formula; symmetry; case; theory; remark; result; measured
HfZrSe4; I-4m2; -; PET-OMat-S (machine-learned potential); -; "polycrystalline shear modulus in the Voigt-Reuss-Hill approximation 26.16 GPa; E_VRH 65.32 GPa; elastic tensor component C11 164.9 GPa; elastic tensor component C12 30.23 GPa; elastic tensor component C13 17.98 GPa; elastic tensor component C33 34.19 GPa"; -
chalcopyrite AgGaSe2; #122; -0.8% uniaxial deformation along [100]; PBE0@PBE; -; calculated band gap 1.91 eV; unstrained AgGaSe2 (I-42d): band gap = 1.8 eV (powder, optical band gap)
GeSi13; #8; (001) biaxial strain, ε = -4.5%; PBEsol; -; volume per atom 19.1 Å³/atom; -
Ti6InAlC2; #123; -; PW91; -; average DOS within approximately ±0.2 eV of the Fermi level 0.623 states/eV per atom; -
ordered Zr0.25Ti0.75O2; #8; +2.4% (100) biaxial strain, out-of-plane dimension fixed; HSEsol; -; calculated band gap 4.19 eV; -
YScInN3; Imm2; +1.8% shear strain between [001] and [100]; PET-OMat-S (machine-learned potential); -; "energy difference ΔE with respect to the unstrained lattice 0.818 meV atom⁻¹; shear stress 1.075 GPa"; -
Mg3Sb2; P-3m1; -; vdW-DF-C09; -; volume per atom 26.3 Å³/atom; volume = 26.18 Å³/atom (diffraction)
AlCo; #221; lattice fixed to that of TiCo; PBEsol; doubtful; "polycrystalline shear modulus in the Voigt-Reuss-Hill approximation 82.01 GPa; E_VRH 197.7 GPa; elastic tensor component C11 190.1 GPa; Hill-averaged Poisson ratio 0.205; isotropic aggregate VP 6.267 km s⁻¹; speed of sound (shear waves, polycrystal) 3.816 km s⁻¹"; unstrained AlCo (B2, Pm-3m): Young's modulus = 294 GPa
Cd4SSeTe2; #6; -; HSE06; -; calculated band gap 0.00 eV; -
antifluorite Mg2Sn; Fm-3m; at 1.5 GPa; PET-OMat-S (machine-learned potential); -; volume per atom 25.4 Å³/atom; Mg2Sn (Fm-3m) at ambient pressure: volume = 25.73 Å³/atom (diffraction)
WO3; P-421m; -; PBE; -; E − E(P4/nmm) -4.25 meV atom⁻¹; -
Co3Fe; #12; -; PBEsol; -; volume per atom 10.6 Å³/atom; -
Ga4AlSbAs4; R3m; -; SevenNet-0 (machine-learned potential); -; "polycrystalline shear modulus in the Voigt-Reuss-Hill approximation 22.53 GPa; E_VRH 59.23 GPa; elastic tensor component C11 87.79 GPa; elastic tensor component C12 38.02 GPa; elastic tensor component C13 33.50 GPa; elastic tensor component C33 93.08 GPa"; -
Sc3BN4; #166; -; PBE; -; volume per atom 10.0 Å³/atom; -
PdFe2Co; #156; -; PBE; -; calculated band gap 0.00 eV; -
SbVAs2Cl2; #156; -; LDA; -; magnetic moment 0.11 μB/atom; -
bcc Fe; Im-3m; -; PBE; -; bulk modulus B0 197 GPa; bulk modulus = 160 GPa (approximate value)
Hf2ZrS6; #164; (0001) biaxial strain, ε = -0.75%; HSE06@PBE; -; calculated smallest direct gap 2.641 eV; -
KLiTa2O6; #146; -; PBE; -; hole eff. mass (directional harmonic avg.) 1.629 m_e; -
SnS2; -; 2D sheet; r2SCAN; -; E_vac − E_CBM 5.15 eV; -
La2AlGaSe6; #123; -; MACE-MPA-0 (machine-learned potential); without LO-TO splitting; maximum zone-center phonon frequency (no LO-TO splitting) 306 cm-1; -
Cu2PF; #166; -; PET-MAD-S 1.6 (machine-learned potential); -; volume per atom 12.4 Å³/atom; -
Ni3Cu3Sn2; #38; (100) biaxial strain, ε = +1.2%; RPBE; -; average DOS within approximately ±0.2 eV of the Fermi level 0.576 states/eV per atom; -
SnSb2Te4; -; 2D sheet, biaxially strained in plane by +1.5%; HSE06@PBE; -; ionization energy 5.00 eV; -
La3FeAl2O9; #65; +4.5% (001) biaxial strain, out-of-plane dimension fixed; MACE-MPA-0 (machine-learned potential); -; "energy difference ΔE with respect to the unstrained lattice 53.12 meV atom⁻¹; avg. in-plane stress (+ = tension) 14.86 GPa"; -
ordered Pt2Sn1.5Si1.5; #187; -; PET-MAD-S 1.6 (machine-learned potential); -; volume per atom 18.9 Å³/atom; -
CrI2; #4; (010) biaxial strain, ε = +4.5%; SCAN; doubtful; me* 1.39 m_e; -
wurtzite BN; -; (0001) biaxial strain, ε = +3%; PBE; -; "a-axis lattice constant 2.629 Å; cell parameter along the c axis 4.207 Å; theoretical density 3.273 g/cm³; nearest-neighbor distance averaged over all atoms 1.577 Å; d_min(N–first shell) 1.577 Å; d_max from N to its first coordination shell 1.607 Å"; unstrained BN (wurtzite, P63mc): a = 2.55 Å (300 K), density = 3.48 g/cm³ (300 K)
BaMgGa4; #47; -; PBE; -; average DOS within approximately ±0.2 eV of the Fermi level 0.457 states/eV per atom; -
Sr3CoGe5O14; P321; -; PBE+U; -; maximum local spin moment 2.730 μB; -
Hf2SnSiO8; #35; -; mBJ; -; hole eff. mass (directional harmonic avg.) 2.463 m_e; -
Ba2TiVS6; #164; (0001) biaxial strain, ε = +1.5%; PBEsol; -; "energy difference ΔE with respect to the unstrained lattice 3.058 meV atom⁻¹; avg. in-plane stress (+ = tension) 1.659 GPa"; -